Simulation summary

Crystal & Space group & Theory & Result & lab value \\
\hline
tetragonal Ti$_3$NiZn$_2$ & No. 123 & r²SCAN & wavelength (dip in reflectance) 390 nm; reflectance (dip in reflectance) 46 % & - \\
rhombohedral V$_2$Ru$_3$Si$_2$ & No. 160 & r²SCAN & interband ε2 (0.5 eV) 0.04; interband ε2 (0.75 eV) 2.9; interband ε2 (1 eV) 6.0; interband ε2 (1.25 eV) 20; interband ε2 (1.5 eV) 28; interband ε2 (2 eV) 39 & - \\
MgCoRuO6 & P-31c & r2SCAN+U & bulk modulus 141 GPa & - \\
orthorhombic K$_2$NaOCl & No. 38 & r2SCAN+rVV10 & field gradient Vzz (Cl) -1.40 ×10²¹ V/m²; field gradient's asymmetry (Cl) 0.00; quadrupole coupling size (Cl) 2.76 MHz; highest NQR line (Cl) 1.38 MHz & - \\
tetragonal Pt$_2$ZnGa & No. 123 & r²SCAN & resistivity times mean free path along worst axis 16.4 ×10⁻¹⁶ Ω m² & - \\
triclinic trichlorobiphenyl (C$_{12}$H$_7$Cl$_3$) & No. 2 & r2SCAN+rVV10 & volume 11.7 Å³/atom & volume 12.06 Å³/atom (90 K, diffraction) \\
orthorhombic La$_4$FeIn & No. 71 & r²SCAN & states at the Fermi level 0.82 per eV per atom & - \\
La2Au4ZnSi3 & P-4m2 & r²SCAN & bulk modulus 114 GPa & - \\